sodium yttrium chloride (Na3YCl6) [R-3] by r2SCAN+rVV10 → theoretical VBM–CBM gap 5.82 eV
barium gold oxide (BaAu2O4) [Cmmm] by DFT-HSE06 → theoretical VBM–CBM gap 2.95 eV
PtTe2 [P-3m1] by DFT-HSE06 → theoretical VBM–CBM gap 0.00 eV; vs lab value: PtTe2 (layered 1T, P-3m1): band gap 0.5 eV (monolayer, scanning tunneling spectroscopy)
BaAl2 [Fd-3m] by DFT-PBE → theoretical VBM–CBM gap 0.00 eV
strontium hafnium oxide (SrHfO3) [Pnma] by DFT-HSE06 → theoretical VBM–CBM gap 5.85 eV; vs lab value: SrHfO3 (Pnma): band gap 6.1 eV (film, spectroscopic ellipsometry)
Ti6CCl12 [R-3] by r2SCAN+rVV10 → theoretical VBM–CBM gap 0.31 eV
Tl(BF4)F2 [Pnma] by DFT-HSE06 → theoretical VBM–CBM gap 4.87 eV
palladium phosphide (Pd4P) [I422] by DFT-r2SCAN → theoretical VBM–CBM gap 0.00 eV
magnesium hafnium boride (Mg3HfB4) [P-6m2] by DFT-PBEsol → theoretical VBM–CBM gap 0.00 eV
intermetallic BaAuSn [Pnma] by DFT-r2SCAN → theoretical VBM–CBM gap 0.00 eV
cesium tin oxide (Cs2Sn2O3) [I2_13] by DFT-HSE06 → theoretical VBM–CBM gap 2.14 eV
MgZn2(CO3)3 [C2/c] by an optimally tuned hybrid with spin-orbit coupling → theoretical VBM–CBM gap 8.06 eV
Ca2P2Se6 [R-3] by DFT-HSE06 → theoretical VBM–CBM gap 3.25 eV
CsAu(BrO3)4 [C2] by DFT-HSE06 → theoretical VBM–CBM gap 3.82 eV
Rb3TlCl4 [Im-3m] by DD-r2SCANH with spin-orbit coupling → theoretical VBM–CBM gap 5.22 eV
NaCl-type NaH by DFT-r2SCAN → theoretical VBM–CBM gap 4.43 eV
copper iron sulfide (CuFe2S6) [P2_1/c] by r2SCAN+rVV10 → theoretical VBM–CBM gap 0.00 eV
barium bismuth telluride (Ba4Bi2Te) [I-42d] by DFT-HSE06 → theoretical VBM–CBM gap 1.45 eV
BaZnO2 [Cmcm] by DFT-r2SCAN → theoretical VBM–CBM gap 2.82 eV
lithium zinc chloride (Li2ZnCl4) [Cmmm] by evGW0 → theoretical VBM–CBM gap 7.59 eV
SrHF [P4_2/mmc] by DFT-HSE06 → theoretical VBM–CBM gap 4.79 eV
sodium copper niobium oxide (NaCuNb2O6) [C2/m] by DFT-HSE06 → theoretical VBM–CBM gap 2.90 eV
Zn2ScO2N [R-3m] by HSE06+D3 → theoretical VBM–CBM gap 1.97 eV
YSbO4 [I4_1/a] by DFT-HSE06 → theoretical VBM–CBM gap 4.39 eV
Na2Po [Fm-3m] by r2SCAN+rVV10 → theoretical VBM–CBM gap 1.79 eV
uranium iridium silicide (UIrSi3) [I4mm] by DFT-r2SCAN → theoretical VBM–CBM gap 0.00 eV; vs lab value: band gap 0 eV (a metal, no gap)
rubidium bismuth bromide (Rb3BiBr6) [R-3] by DFT-HSE06 → theoretical VBM–CBM gap 4.37 eV
Sr3Ga2O5I2 [I4/mmm] by DD-RSH-CAM with spin-orbit coupling → theoretical VBM–CBM gap 3.07 eV
ScIr4In4 [R-3m] by DFT (LDA) → theoretical VBM–CBM gap 0.00 eV
KNa2BN2 [I4/mmm] by DFT-HSE06 → theoretical VBM–CBM gap 3.16 eV
K2CdGeO4 [I-4] by an optimally tuned hybrid with spin-orbit coupling → theoretical VBM–CBM gap 5.27 eV
RbScS2 [R-3m], start: r²SCAN by GW (G0W0 from r2SCAN) → theoretical VBM–CBM gap 3.46 eV